| crystal | symmetry | case | theory | remark | result | lab value |
|---|---|---|---|---|---|---|
| Mg3Cd | P63/mmc | - | WC | - | computed energy gap 0.00 eV | - |
| brucite MgH2O2 | - | under uniaxial strain of -1% in the [11-20] direction | r²SCAN | - | computed smallest direct gap 5.257 eV | - |
| TaWVRu | F-43m | - | r²SCAN | - | mean atomic volume 15.0 Å^3/atom | - |
| tetragonal lead titanium oxide | P4mm | -1% isotropic strain within the (001) plane | PBEsol | - | mean atomic volume 12.9 Å^3/atom | unstrained PbTiO3 (P4mm): volume = 12.68 Å³/atom (298 K, diffraction) |
| gamma-vanadium dihydride | - | under biaxial strain of -1.5% in the (001) plane, other dimensions fixed | PBEsol | - | ρ(300 K) 11.1 uOhm cm | - |
| boron nitride | F-43m | under uniaxial strain of -1.5% in the [110] direction | PBE | - | mean atomic volume 5.9 Å^3/atom | unstrained BN (F-43m): volume = 5.91 Å³/atom (diffraction) |
| AgIn | P-3m1 | - | PBEsol | without LO-TO splitting | top zone-centre optical mode 160 cm^-1 | - |
| Ti2CN | P4/mmm | with the lattice vectors of Zr2CN | PBEsol | - | elastic stiffness coefficient c13 51.93 GPa; elastic stiffness coefficient c33 137.2 GPa; elastic stiffness coefficient c44 144.2 GPa; polycrystalline Poisson's ratio ν (Hill average) 0.095; polycrystalline longitudinal elastic wave velocity vl 6.969 km s⁻¹; transverse elastic wave velocity in the polycrystal 4.661 km s⁻¹ | unstrained Ti2CN (alloy, Fm-3m): Poisson's ratio = 0.17 (sound velocity) |
| cubic boron arsenide | - | +2.4% isotropic strain within the (001) plane | PET-OMat-S (machine-learned potential) | - | energy relative to the unstrained structure 13.26 meV/atom; mean in-plane stress (negative in compression) 6.186 GPa | - |
| SiGe | P-3m1 | - | PBEsol | - | arithmetic mean of the Voigt and Reuss shear moduli 52.62 GPa; aggregate Young's modulus Y (VRH) 129.7 GPa; elastic stiffness coefficient c11 158.3 GPa; elastic stiffness coefficient c12 50.47 GPa; elastic stiffness coefficient c13 30.54 GPa; elastic stiffness coefficient c33 187.0 GPa | - |
| α-quartz silicon dioxide | - | under uniaxial strain of +2.4% in the [0001] direction | non-SCC DFTB (tight binding) | - | energy relative to the unstrained structure 1.440 meV/atom; σ_uniaxial (tensile > 0) 1.579 GPa | - |
| TaVMoC2 | R3m | - | r²SCAN | - | enthalpy of formation -0.47 eV atom⁻¹ | - |
| W3Ni | Pm-3m | - | PBEsol | - | crystal density 17.56 g/cc; nearest-neighbor distance averaged over all atoms 2.732 Å; unit cell dimension a 3.864 Å; ⟨d⟩ from the W site to its 12 NNs 2.732 Å | - |
| CsCl-type LaCd | Pm-3m | - | LDA | - | B0 56 GPa | - |
| ZnInGaSe4 | I-4 | - | PET-OMAD-S (machine-learned potential) | - | elastic stiffness coefficient c44 27.16 GPa; maximum phonon frequency at Γ (simulation cell) 243.1 cm^-1; ZnIn2Se4–ZnGa2Se4 mixing energy (I-4 endmembers as reference) 0.107 meV/atom; polycrystalline Poisson's ratio ν (Hill average) 0.257; polycrystalline longitudinal elastic wave velocity vl 3.498 km s⁻¹; transverse elastic wave velocity in the polycrystal 2.000 km s⁻¹ | - |
| ScGaN2 | P-4m2 | - | PET-OMat-S (machine-learned potential) | - | enthalpy of formation -1.01 eV atom⁻¹ | - |